{"compound": "Rb3NbSeTe3", "space_group": "R3m, no. 160", "system": "under biaxial strain of +2.4% in the (0001) plane", "method": "DFT-PBEsol", "volume [Å³ per atom]": 41}
{"compound": "Rb3AuC4N4", "space_group": "R3c, no. 161", "method": "hybrid DFT (HSE06)", "volume [Å³ per atom]": 23}
{"compound": "CrFeCoGe", "space_group": "F-43m, no. 216", "method": "optB86b-vdW", "remark": "doubtful", "volume [Å³ per atom]": 12}
{"compound": "Zr5Mo", "space_group": "C2/m, no. 12", "method": "DFT (r2SCAN)", "volume [Å³ per atom]": 22}
{"compound": "Au2CdSiTe4", "space_group": "I-4, no. 82", "method": "DFT-PBEsol", "volume [Å³ per atom]": 30}
{"compound": "omega-phase Ti", "method": "HISS", "volume [Å³ per atom]": 17, "experimental value": "Ti (P63/mmc): volume 17.66 Å³/atom (diffraction)"}
{"compound": "InGa5As3Sb3", "space_group": "P3m1, no. 156", "system": "under biaxial strain of +2.4% in the (0001) plane", "method": "hybrid DFT (HSE06)", "volume [Å³ per atom]": 28}
{"compound": "orthorhombic NiGe", "space_group": "Pnma", "system": "-1% biaxial strain in the (001) plane", "method": "hybrid DFT (HSE06)", "volume [Å³ per atom]": 13, "experimental value": "unstrained NiGe (Pnma): volume 13.40 Å³/atom (diffraction)"}